DFT-r2SCAN run on Zn2BeMg3S6 in Cm finished: m_h* (harmonic average over directions) = 0.782 m_e
DFT-PBEsol run on BiYLa2O4Te2 in Amm2 finished: Debye temperature from elastic constants = 268.4 K
HSE06+D3 run on C8H8N18O8 in P-1, +1% biaxial strain in the (001) plane finished: calculated band gap E_g = 2.93 eV
SevenNet-l3i5 (machine-learned potential) run on Mn5RuFe4 in P4/mmm (remark: doubtful: it relaxed to a cell whose proportions differ from the given one's by over 8%) finished: G_VRH = 68.73 GPa, Young's modulus (Voigt–Reuss–Hill average) = 183.4 GPa, single-crystal elastic constant C11 = 218.6 GPa, single-crystal elastic constant C12 = 206.4 GPa, single-crystal elastic constant C13 = 142.0 GPa, single-crystal elastic constant C33 = 245.8 GPa
HSE06+D3(BJ) run on Ca6SO2Br6 in P-31m, on the lattice of Ca6SO2Cl6 finished: single-crystal elastic constant C13 = 40.51 GPa, single-crystal elastic constant C33 = 93.72 GPa, single-crystal elastic constant C44 = 27.70 GPa, Poisson's ratio (Voigt–Reuss–Hill average) = 0.297
DFT-r2SCAN run on PdPtSi2 in P2_1/m, -3% biaxial strain in the (100) plane, other dimensions held finished: near-Fermi-level density of states (DOS, window half-width ≈ 0.2 eV) = 0.228 states/eV per atom, strain-induced change in total energy = 38.22 meV/atom, half-trace of the in-plane stress tensor (compression negative) = -14.65 GPa
DFT-PBEsol run on monoclinic lanthanum orthotantalate finished: average volume per atom = 13.4 Å³ per atom [experimental value: volume 13.63 Å³/atom (diffraction)]
DFT-r2SCAN run on CdGeAs2 in I-42d, on the lattice of CdGeP2 finished: bulk modulus B_0 = 104 GPa [experimental value: unstrained CdGeAs2 (I-42d): bulk modulus 69.7 GPa]
DFT-r2SCAN run on Al2Cu2AgRh3 in Pmmm finished: volumetric mass density = 9.277 g/cc, avg. NN distance r_NN = 2.552 Å, unit-cell parameter a = 4.156 Å, cell length b = 4.254 Å, unit cell dimension c = 6.051 Å, ⟨d⟩ from the Rh site to its 12 NNs = 2.710 Å
SevenNet-0 (machine-learned potential) run on Pb5GaMn6Zr in P-6m2 (remark: not the ground state) finished: formation energy = 0.19 eV/atom
HISS run on Ge6SnSSe6 in R3m finished: average volume per atom = 24.1 Å³ per atom
DFT-PBEsol run on lanthanum aluminium oxide in P3m1 finished: formation energy = -2.86 eV/atom [experimental value: La2Al2O6 (R-3c): formation enthalpy -3588 kJ/mol (298 K)]